Simulation summary

Compound  Space group  System  Theory  Remark  Result  measured
FeWS3Se  P3m1  -  SevenNet-l3i5 (machine-learned potential)  doubtful: it includes the strain energy of another functional's geometry  formation energy from the elements -0.39 eV/atom  -
Ti3B2Si  P63/mmc  (0001)-plane biaxial strain: +1.6%, cell clamped out of plane  CHGNet 0.3.0 (machine-learned potential)  -  energy relative to the unstrained structure 5.889 meV per atom; average in-plane stress (tensile positive) 4.537 GPa  -
LiSi2N3  Cmc21  -  LDA  -  volume 9.5 Å³/atom  -
KNaVNbO6  Pmmm  -  PBE  without LO-TO splitting  ω_max(Γ) 812 cm-1  -
Pb2FeN2  I4/mmm  -  rev-vdW-DF2  -  theoretical band gap 0.00 eV  -
Ca4CrRe2O12  R-3m  -  r²SCAN  -  magnetization M 0.10 Bohr magnetons per atom  -
Al3NP2  P3m1  biaxially strained by -1.5% in the (0001) plane  r²SCAN  without LO-TO splitting  ω_max(Γ) 694 cm-1  -
PdZnAl6  Pmmm  -  PET-MAD-S 1.6 (machine-learned potential)  -  volume 15.2 Å³/atom  -
TeMoO6  P4/mmm  -  CHGNet 0.3.0 (machine-learned potential)  without LO-TO splitting  ω_max(Γ) 913 cm-1  -
cubic SrSnO3  Pm-3m  -  r²SCAN  -  calculated density 6.278 g/cc; nearest-neighbor distance averaged over all atoms 2.202 angstrom; a-axis length 4.067 angstrom; average distance from the Sn site to its 6 nearest neighbors 2.034 angstrom  SrSnO3 (perovskite, Pnma): density 6.434 g/cm³ (from unit-cell volume)
Sr2Br3I  P-6m2  +0.75% biaxial strain in the (10-10) plane  LDA  -  conduction-band effective mass 0.40 m_0  -
ZnO  P63/mmc  -  PBE+D3(BJ)  -  volume 14.3 Å³/atom  ZnO (P63mc): volume 11.90 Å³/atom (298 K, diffraction)
ordered Ge0.25Si0.75O2  C2/m  -  rSCAN  -  volume 8.1 Å³/atom  -
Si2GeO6  C222  biaxially strained by -1.5% in the (100) plane  CHGNet 0.3.0 (machine-learned potential)  -  volume 14.7 Å³/atom  -
ordered In0.6Ga0.4As0.2Sb0.8  R3m  biaxially strained by -1.6% in the (0001) plane  PBEsol  -  volume 30.3 Å³/atom  -
ordered In1.5Ga0.5O3  R3  (10-10)-plane biaxial strain: +1.6%, cell clamped out of plane  PBEsol  -  nearest-neighbor distance averaged over all atoms 2.070 angstrom; distance from indium to the closest atom in its first coordination shell 2.127 angstrom; longest In–neighbour distance in the first coordination sphere 2.319 angstrom  -